Simulation summary

At the DFT-PBEsol level, Zn<sub>5</sub>S<sub>4</sub>Se (space group R3m) shows an enthalpy of formation of -0.79 eV atom⁻¹.

At the hybrid DFT (HSE06) level, lanthanum zinc iodide (La<sub>2</sub>Zn<sub>2</sub>I) (space group P-6m2) (remark: doubtful: it includes the strain energy of another functional's geometry) shows an enthalpy of formation of -0.78 eV atom⁻¹.

At the hybrid DFT (HSE06) level, intermetallic TiNiIn<sub>5</sub> (space group P4/mmm) shows a mean density of states in a window of roughly ±0.2 eV centred on E<sub>F</sub> of 0.417 states/eV per atom.

At the r²SCAN+D3(BJ)-ATM level, lithium vanadium selenide (LiVSe<sub>3</sub>) (space group Cm) (remark: doubtful) shows an ε<sub>∞</sub> (isotropic average) of 7.474 and a static refractive index n(0) averaged over directions of 2.734.

At the hybrid DFT (HSE06) level, zinc cadmium oxide (Zn<sub>5</sub>CdO<sub>6</sub>) (space group R32) shows a calculated band-gap energy of 2.17 eV.

At the HSEsol level, Cd<sub>3</sub>HgS<sub>2</sub>Te<sub>2</sub> (space group P3m1) (-1% uniaxial strain along [0001]) shows a cell volume per atom of 29.1 A^3/atom.

According to MACE-MPA-0 (machine-learned potential), intermetallic SrLaZnIn (space group F-43m) has a bulk modulus B<sub>0</sub> of 37 GPa.

According to rVV10, Sb<sub>4</sub>S<sub>4</sub>I<sub>3</sub>Cl (space group Cm) has a bulk modulus B<sub>0</sub> of 25 GPa.

At the hybrid DFT (HSE06) level, zinc cadmium selenide (ZnCd<sub>2</sub>Se<sub>3</sub>) (space group P3m1) shows a calculated direct band gap of 1.579 eV. Measurements on ZnCd2Se3 (alloy, P63mc) find a band gap of 1.99 eV (295 K, photoluminescence).

According to Stillinger-Weber (force field), wurtzite cadmium(II) selenide (space group P6<sub>3</sub>mc) has a cell volume per atom of 27.7 A^3/atom. Experimentally, CdSe (P63mc) has a volume of 28.05 Å³/atom (diffraction).

At the DFT-PBEsol level, vanadium hemicarbide (space group R-3m) (on the lattice of Mo2C) shows a mean density of states in a window of roughly ±0.2 eV centred on E<sub>F</sub> of 0.984 states/eV per atom, a Fermi-surface average of v<sub>F</sub> of 1.992 10⁵ m/s, a direction-averaged Drude plasma frequency of 2.648 eV, an intraband plasma energy for polarisation parallel to the basal plane of 2.437 eV, a ħω_p,c of 3.026 eV and a product of resistivity and electron mean free path, averaged over directions of 14.49 10⁻¹⁶ Ω m².

At the DFT-PBEsol level, aluminum gallium tantalum oxide (AlGaTa<sub>2</sub>O<sub>8</sub>) (space group Cm) shows a G<sub>H</sub> of 74.00 GPa, a Young's modulus (Voigt–Reuss–Hill average) of 196.6 GPa, a Poisson's ratio (Hill) of 0.329, a longitudinal acoustic velocity (polycrystalline average) of 6.580 km/s and an isotropic aggregate V<sub>S</sub> of 3.324 km/s.

At the AM05 level, Rb<sub>2</sub>PbF<sub>2</sub>Cl<sub>2</sub> (space group I4/mmm) shows a calculated direct band gap of 3.435 eV.

According to vdW-DF3-opt1, intermetallic NbRh<sub>2</sub>Cu (space group P4/mmm) (on the lattice of ZrRh2Cu) has a mean density of states in a window of roughly ±0.2 eV centred on E<sub>F</sub> of 0.292 states/eV per atom and a Fermi-surface average of v<sub>F</sub> of 4.548 10⁵ m/s.

According to DFT (r2SCAN), Rh<sub>4</sub>Bi<sub>4</sub>Se<sub>3</sub>S (space group R3) (+1.6% uniaxial strain along [11-20]) has a lowest optical-branch frequency at the BZ center (negative for an imaginary mode) of 78.69 1/cm.

At the DFT-PBEsol level, calcium magnesium dioxide (space group P3<sub>1</sub>21) shows a lowest optical-branch frequency at the BZ center (negative for an imaginary mode) of 48.12 1/cm, an ε<sub>∞</sub> (isotropic average) of 3.367, a static refractive index n(0) averaged over directions of 1.835 and a birefringence (n<sub>e</sub> − n<sub>o</sub>) of 0.010.

At the DFT (r2SCAN) level, molybdenum tungsten oxide (MoWO<sub>6</sub>) (space group P4/n) shows a largest normal-mode wavenumber at the simulation cell's Brillouin-zone center of 1053 1/cm.

At the r²SCAN+SOC level, hafnium tantalum zirconium nitride (Hf<sub>2</sub>TaZr<sub>3</sub>N<sub>6</sub>) (space group R32) shows a cell volume per atom of 11.6 A^3/atom.

According to DD-RSH-CAM, Mg3V2O8 (space group Cmce) (+1% biaxial strain in the (001) plane) has a calculated direct band gap of 6.965 eV. As measured, unstrained Mg3V2O8 (Cmce) has an optical gap of 3.85 eV (fundamental absorption boundary, optical absorption).

At the mBJ level, MgCu<sub>2</sub>SnSeTe<sub>3</sub> (space group Cm) shows a hole eff. mass (directional harmonic avg.) of 0.345 m0.

At the r²SCAN+rVV10 level, CoNiAu2Sn8 (space group I4/mmm) shows a cell volume per atom of 22.2 A^3/atom.

At the DFT (r2SCAN) level, lead mercury sulfide (PbHgS<sub>2</sub>) (space group P-3m1) (remark: doubtful) shows an enthalpy of formation of -0.30 eV atom⁻¹.

According to hybrid DFT (HSE06), intermetallic CaGa<sub>3</sub> (space group Pm-3m) has a second-order elastic constant C<sub>44</sub> of 38.04 GPa, a Poisson's ratio (Hill) of 0.204, a longitudinal acoustic velocity (polycrystalline average) of 4.236 km/s, an isotropic aggregate V<sub>S</sub> of 2.584 km/s and an elastic Debye temperature θ<sub>D</sub> of 311.6 K.

At the PBEsol+DMFT level, iron ruthenium rhodium germanide (FeRuRhGe) (space group F-43m) shows a maximum PM-phase persistent d-shell moment of 2.821 μB and an instantaneous d-shell moment (maximum over sites) of 2.967 μB.

At the DFT-PBEsol level, tungsten aluminum oxide (WAlO<sub>4</sub>) (space group Cmmm) (+2.4% biaxial strain in the (010) plane) shows a calculated band-gap energy of 0.00 eV.

According to DFT (r2SCAN), Ga<sub>3</sub>Al<sub>3</sub>Sb<sub>5</sub>As (space group P3m1) has a calculated direct band gap of 0.403 eV.

At the DFT (r2SCAN) level, monoclinic Cu<sub>2</sub>SiS<sub>3</sub> (space group Cc) (+3% biaxial strain in the (001) plane, other dimensions held) shows a lowest optical-branch frequency at the BZ center (negative for an imaginary mode) of 59.57 1/cm, an ε<sub>∞</sub> (isotropic average) of 7.774 and a static refractive index n(0) averaged over directions of 2.788.

At the PBEsol+U level, molybdenum(VI) sulfide (space group Imma) shows a mean density of states in a window of roughly ±0.2 eV centred on E<sub>F</sub> of 0.629 states/eV per atom.

At the DFT (r2SCAN) level, Y2TeSeH2 (space group P-6m2) shows a crystallographic density D<sub>x</sub> of 5.904 g cm⁻³, an average nearest-neighbor distance ⟨d<sub>NN</sub>⟩ of 2.521 Å, an a-axis lattice constant of 3.919 Å, a lattice parameter c of 8.168 Å and a ⟨d⟩ from the Y site to its 3 NNs of 2.263 Å.

According to PET-MAD-S 1.6 (machine-learned potential), LiBaZnF6 (space group P312) has a cell volume per atom of 14.6 A^3/atom.

At the rVV10 level, HfTi4S4Se6 (space group P3m1) (-3.6% uniaxial strain along [1-100]) shows a lowest optical-branch frequency at the BZ center (negative for an imaginary mode) of 14.65 1/cm.

According to hybrid DFT (HSE06), ZrIr2As2 (space group I4/mmm) has a mean density of states in a window of roughly ±0.2 eV centred on E<sub>F</sub> of 0.292 states/eV per atom.